Calculated properties

MgO2Zn(010) surface (Cm), 4.9 Å thick film by DFT-LDA → IP 5.68 eV
Sn2S3Se (Pmc21), sheet, 2 layers by PBE+D3(BJ) (remark: doubtful) → IP 6.42 eV
2H epsilon-gallium selenide, atomically thin sheet, 1-layer by PBE+D3(BJ) → IP 5.86 eV; vs experiment: GaSe (P-6m2): ionisation energy = 5.4 eV (ultraviolet photoemission in ultrahigh vacuum)
Ge5Si(010) surface (Imm2), 18.1-Å-thick slab passivated with hydrogen by HSE06@PBE → IP 4.66 eV
Ge2SeTe(010) surface (Cm), 8.1 Å thick film by r²SCAN → IP 5.08 eV
B1 lead(II) sulfide(110) surface, 8.5 Å thick film by PW91 → IP 4.69 eV; vs experiment: PbS (Fm-3m): ionisation energy = 5 eV (photoemission threshold)
Br2CsLi(100) surface (P4/nmm), 15.7 Å thick film by GGA-PBE → IP 5.94 eV
AlGaO3(11-20) surface (R3c), 4.9 Å thick film by GGA-PBE → IP 6.90 eV
zincblende indium nitride(110) surface, 7.1 Å thick film by GGA-PBE → IP 5.26 eV
Al3As2P(100) surface (I-4m2), 3.9 Å thick film by DFT-LDA → IP 5.88 eV
BeZn2S2Se (Imm2), (010) surface, 22.2 Å film by revPBE+D3(BJ) → IP 5.70 eV
Al4As4GaP(11-20) surface (R3m), 8.0 Å thick film by PBEsol0 → IP 6.19 eV
Br4Mo3P4W, atomically thin sheet by HSE (remark: doubtful) → IP 3.78 eV
Mg4O5Zn, thin (100)-oriented layer, approximately 13 Å thick, {211} in cubic notation, with calcium replacing the outermost magnesium by GGA-PBEsol → IP 2.97 eV
beta-germanium nitride(0001) surface, 7.8 Å thick film by rev-vdW-DF2 → IP 6.18 eV
wurtzite cadmium oxide(10-10) surface (P6_3mc), 12.4 Å thick film by r²SCAN → IP 5.67 eV